Simulation summary

PBE+D2 gives rhombohedral vanadium molybdenum oxide V3MoO6 [R3] a magnetic moment of 0.31 μB/atom.
DFT-LDA gives cubic intermetallic MnZn [Pm-3m] a magnetic moment of 1.35 μB/atom.
PBE+D3(BJ) predicts that SnNbVS6 [Cm] has a magnetic moment of 0.11 μB/atom.
GGA-PBE gives monoclinic manganese tantalum oxide MnTaO4 [C2/m] a magnetic moment of 0.67 μB/atom.
GGA-PBEsol gives cubic intermetallic VFe [Pm-3m] a magnetic moment of 0.38 μB/atom. Measurements on it find a net moment of 0.41 μB/atom (roughly).
GGA-PBEsol predicts that the (110) face of L21 Ni2MnSn (t_film = 4.2 Å) has a magnetic moment of 1.11 μB/atom.
optB88-vdW predicts that tetragonal intermetallic Fe4MnCo2Pt [P4/mmm] has a magnetic moment of 2.08 μB/atom.
r²SCAN gives orthorhombic HfZrTi2VN5 [Imm2] a magnetic moment of 0.16 μB/atom.
WC predicts that the (001) face of orthorhombic intermetallic Cu2MnSn [Cmcm] (t_film = 4.3 Å) has a magnetic moment of 1.01 μB/atom.
GGA-PBE predicts that the (0001) surface of Fe2O3 [R-3c] (8.9 Å film) has a magnetic moment of 1.20 μB/atom.
GGA-PBEsol gives Heusler Co2MnGa [Fm-3m] a magnetic moment of 1.02 μB/atom. Experimentally, it has a saturation moment per atom of 1.012 μB (L21 full Heusler (Cu2MnAl type), magnetometry).
GGA-PBEsol predicts that the (11-20) face of trigonal intermetallic FeCoNi [P3m1] (t_film = 6.2 Å) has a magnetic moment of 1.71 μB/atom.